Compound & Space group & expt. & Method & Cell volume per atom [A^3/atom] \\
\hline
Sr2Cd3O5 & R3m & - & DFT-HSE06 & 16.9 \\
tetragonal silicon dioxide & I4̄2d & SiO2 (P3121): volume 12.56 Å³/atom (diffraction) & r²SCAN+D4 & 14.5 \\